Simulation summary

crystal  symmetry  system  measured  method  remark  highest-frequency Γ mode without LO–TO splitting [cm-1]
TiBr₃ (titanium tribromide)  -  isolated sheet  -  PET-OMat-S (machine-learned potential)  without LO-TO splitting  296
1T-tantalum diselenide  -  -0.75% biaxial strain in the (0001) plane  -  LDA  without LO-TO splitting  274
VSe₂ (vanadium diselenide)  -  isolated sheet  -  PW91  doubtful; without LO-TO splitting  304
GeSi₂  No. 156  -2% uniaxial strain along [0001]  -  GFN1-xTB (tight binding)  without LO-TO splitting  441
AgIn5Se8  F-43m  -  -  PET-OMAD-S (machine-learned potential)  without LO-TO splitting  221
Zr₃Ti₃In₂C₂  No. 99  -  -  SevenNet-l3i5 (machine-learned potential)  without LO-TO splitting  567
gamma-TiCu  No. 129  at 8 GPa  -  EAM (force field)  without LO-TO splitting  300
Ni2AuAg  P2/m  -  -  MACE-MPA-0 (machine-learned potential)  without LO-TO splitting  226
ordered Mg₀.₅Cd₀.₅Te  No. 115  -2.4% uniaxial strain along [001]  -  PBE  without LO-TO splitting  244
NiH (nickel hydride)  No. 225  -  -  PBE  without LO-TO splitting  525
Li2SrTa2O7  I4/mmm  -  -  r²SCAN  without LO-TO splitting  789
ReO3-type tungsten trioxide  -  +1% uniaxial strain along [001]  -  PBEsol  without LO-TO splitting  580
Ga₂AsCl  No. 31  +1% biaxial strain in the (001) plane  -  PBEsol  without LO-TO splitting  289
Cd₂ZnS₃  No. 156  -  -  PBE  without LO-TO splitting  311
BaCaHf2O6  Fm-3m  -  -  SevenNet-0 (machine-learned potential)  without LO-TO splitting  823
TiMoN2  P4/mmm  -  -  RPBE  without LO-TO splitting  490
NbMnCoAl  F-43m  -0.5% biaxial strain in the (001) plane  -  LDA  without LO-TO splitting  350
Co₂TiWO₈  No. 38  -  -  PET-OMat-S (machine-learned potential)  not the ground state; without LO-TO splitting  910
cubic cadmium sulfide  No. 216  +1% uniaxial strain along [111]  CdS (F-43m): highest zone-centre phonon = 246 cm⁻¹ (film, 4.1 nm, 100 K, in situ resonant Raman)  PBE  without LO-TO splitting  216
GeZnSnO4  Pmma  -  -  MACE-MPA-0 (machine-learned potential)  without LO-TO splitting  636
CoPdSn₄  No. 123  -  -  RPBE  without LO-TO splitting  170
wurtzite BP  P63mc  at 7.5 GPa  BP (zinc blende, F-43m) at ambient pressure: highest zone-centre phonon = 794 cm⁻¹ (300 K, Raman scattering)  PBEsol  without LO-TO splitting  841
orthorhombic InS  Pnnm  -  highest zone-centre phonon = 317.6 cm⁻¹ (single crystal, 300 K, Raman scattering)  PBEsol  without LO-TO splitting  318
Cd₂AsI  -  isolated sheet  -  PBE  without LO-TO splitting  203